Simulation summary

Within r²SCAN, AlB2-type NbB2 (P6/mmm) (+2% biaxial strain in the (11-20) plane, other dimensions held) (remark: without LO-TO splitting) is found to have a top zone-centre optical mode of 775 cm⁻¹. Within GGA-PBEsol, AlB2-type yttrium diboride (remark: without LO-TO splitting) is found to have a top zone-centre optical mode of 625 cm⁻¹. KAsS₂ (R3̄m) was studied in PET-OMat-S (machine-learned potential) (remark: without LO-TO splitting), where its top zone-centre optical mode equals 269 cm⁻¹. Within PET-OMat-S (machine-learned potential), Sb₂Al₂P₃As (P3m1) (remark: without LO-TO splitting) is found to have a top zone-centre optical mode of 430 cm⁻¹. Within GGA-PBEsol, zinc-blende cadmium selenide (+1.6% (001) biaxial strain) (remark: without LO-TO splitting) is found to have a top zone-centre optical mode of 167 cm⁻¹. When unstrained CdSe (zincblende, F-43m) is measured, the zone-centre TO phonon is 169 cm⁻¹ (300 K). Within SevenNet-l3i5 (machine-learned potential), CuWAl6 (P4/mmm) (remark: without LO-TO splitting) is found to have a top zone-centre optical mode of 348 cm⁻¹. zinc-blende GaP (F-43m) was studied in PET-OMAD-S (machine-learned potential) (remark: without LO-TO splitting), where its top zone-centre optical mode equals 348 cm⁻¹. As measured, it has a highest zone-centre phonon of 367 cm⁻¹ (zinc blende, Raman spectroscopy). Within GGA-PBEsol, wurtzite HgSe (P63mc) (remark: without LO-TO splitting) is found to have a top zone-centre optical mode of 175 cm⁻¹. Experimentally, HgSe (F-43m) has a highest zone-centre phonon of 133 cm⁻¹ (90 K, Raman scattering). D022 NbPd₃ was studied in GGA-PBEsol (remark: without LO-TO splitting), where its top zone-centre optical mode equals 211 cm⁻¹. Within GGA-PBEsol, RbScS2 (R-3m) (remark: without LO-TO splitting) is found to have a top zone-centre optical mode of 326 cm⁻¹. Within GGA-PBEsol, AlB2-type titanium diboride (+1% (0001) biaxial strain) (remark: without LO-TO splitting) is found to have a top zone-centre optical mode of 858 cm⁻¹. Within PET-MAD-S 1.6 (machine-learned potential), antifluorite Li2S (Fm-3m) (+1.5% biaxial strain in the (110) plane) (remark: without LO-TO splitting) is found to have a top zone-centre optical mode of 369 cm⁻¹. As measured, unstrained Li2S (Fm-3m) has a highest zone-centre phonon of 373 cm⁻¹ (powder, Raman spectroscopy).